Simulation summary

## VMoIrAu (Pmmm, orthorhombic)
PBEsol results
average volume per atom: 14.5 Å³/atom

## Ga₃PO₇ (R3m, rhombohedral)
BEEF-vdW results
average volume per atom: 11.6 Å³/atom
expt.: volume 11.06 Å³/atom (293 K, diffraction)

## N (P6₃/mmc, hexagonal)
HSE06+D3 results
remark: doubtful: two programs disagree under rVV10
average volume per atom: 21.7 Å³/atom

## VTaO₄ (F222, orthorhombic)
r²SCAN results
remark: not the ground state
average volume per atom: 12.1 Å³/atom

## rhombohedral MoS₂, +3% uniaxial strain along [11-20]
r²SCAN+D3(BJ) results
average volume per atom: 18.1 Å³/atom
expt.: unstrained MoS2 (R3m): volume 17.68 Å³/atom (diffraction)

## Ga₃PAs₂ (I4̄m2, tetragonal), -1.2% biaxial strain in the (001) plane
PBEsol results
average volume per atom: 21.5 Å³/atom

## BaSeI (C2/m, monoclinic)
BEEF-vdW results
average volume per atom: 41.4 Å³/atom

## InAlGe2 (P4/mmm)
PBEsol results
average volume per atom: 19.9 Å³/atom

## V2MoO8 (Cmm2), -1% uniaxial strain along [001]
r²SCAN results
average volume per atom: 13.0 Å³/atom
expt.: unstrained V2MoO8 (Cmm2): volume 13.18 Å³/atom (diffraction)

## Mo₂CrS₂Se₄ (P3m1, trigonal), -2% biaxial strain in the (0001) plane
r²SCAN+rVV10 results
remark: not the ground state; doubtful
average volume per atom: 19.1 Å³/atom

## Al5P2SbAs2 (C2)
vdW-DF-C09 results
average volume per atom: 23.5 Å³/atom

## ordered Ge₀.₅Sn₂.₅C (R3m, rhombohedral)
optPBE-vdW results
average volume per atom: 23.2 Å³/atom

## B₂Ga₂Al₃P₇ (R3m, rhombohedral)
PET-OMat-S (machine-learned potential) results
average volume per atom: 18.2 Å³/atom

## ordered Sn₀.₄Si₀.₁Ge₀.₅ (Cm, monoclinic)
PBEsol results
average volume per atom: 26.9 Å³/atom

## Cs₂K₂BeAs₂ (R3̄m, rhombohedral)
HSE06 results
average volume per atom: 39.5 Å³/atom

## La₂MnO₄ (I4/mmm, tetragonal)
PET-OMat-S (machine-learned potential) results
remark: not the ground state
average volume per atom: 15.2 Å³/atom